{"formula": "tetragonal BaTiO3", "sg": "P4mm", "case": "+1% biaxial strain in the (001) plane", "xc": "PET-OMat-S (machine-learned potential)", "energy relative to the unstrained cell [meV/atom]": 1.860, "mean in-plane stress, positive in tension [GPa]": 2.223}
{"formula": "NbWTe4", "case": "sheet, +3% biaxial strain in its plane", "xc": "PBE", "remark": "doubtful: the average over energy may be far from the value at the Fermi level itself, and can even change the other way", "density of states within about 0.2 eV of the Fermi level [states/eV per atom]": 0.672}
{"formula": "AuI", "sg": "P42/ncm", "xc": "PBE0", "calculated band gap [eV]": 2.7}
{"formula": "Zn4S3Te", "sg": "Cm", "case": "-2% biaxial strain in the (001) plane", "xc": "PBEsol", "remark": "doubtful", "hole mass (harmonic mean over directions) [m_e]": 0.323}
{"formula": "Hf2Zr2NbN5", "sg": "R3m, #160", "xc": "PBE", "lattice constant a [Å]": 3.217, "lattice constant c [Å]": 39.19, "density [g/cm³]": 9.959, "mean distance to the nearest neighbour [Å]": 2.255, "shortest distance from N to its first shell of neighbours [Å]": 2.226, "longest distance from N to its first shell of neighbours [Å]": 2.309}
{"formula": "TiO2-B", "case": "-1.2% (010) biaxial strain", "xc": "Buckingham (force field)", "energy relative to the unstrained cell [meV/atom]": 4.272, "mean in-plane stress, positive in tension [GPa]": -4.869}
{"formula": "dhcp La", "xc": "PBEsol", "volume [Å³/atom]": 34, "measured": "volume 37.42 Å³/atom (diffraction)"}
{"formula": "Mg4GeSiO8", "sg": "P3m1", "case": "+0.8% uniaxial strain along [0001]", "xc": "HSE06@PBE", "calculated smallest direct gap [eV]": 5.854}
{"formula": "c-BP", "xc": "r2SCAN", "volume [Å³/atom]": 12, "measured": "volume 11.77 Å³/atom (diffraction)"}
{"formula": "bct Sn", "sg": "I4/mmm, #139", "xc": "GFN1-xTB (tight binding)", "volume [Å³/atom]": 20, "measured": "volume 29.51 Å³/atom (diffraction)"}
{"formula": "anti-Ruddlesden-Popper Ca4Sb2O", "sg": "I4/mmm, #139", "xc": "PBEsol", "shear modulus (Hill average) [GPa]": 35.30, "Young's modulus (Hill average) [GPa]": 86.81, "elastic constant C11 [GPa]": 110.9, "elastic constant C12 [GPa]": 26.08, "elastic constant C13 [GPa]": 28.39}
{"formula": "epsilon-InSe", "case": "-2% (0001) biaxial strain", "xc": "PBE+D3(BJ)", "energy relative to the unstrained cell [meV/atom]": 6.508, "mean in-plane stress, positive in tension [GPa]": -1.671}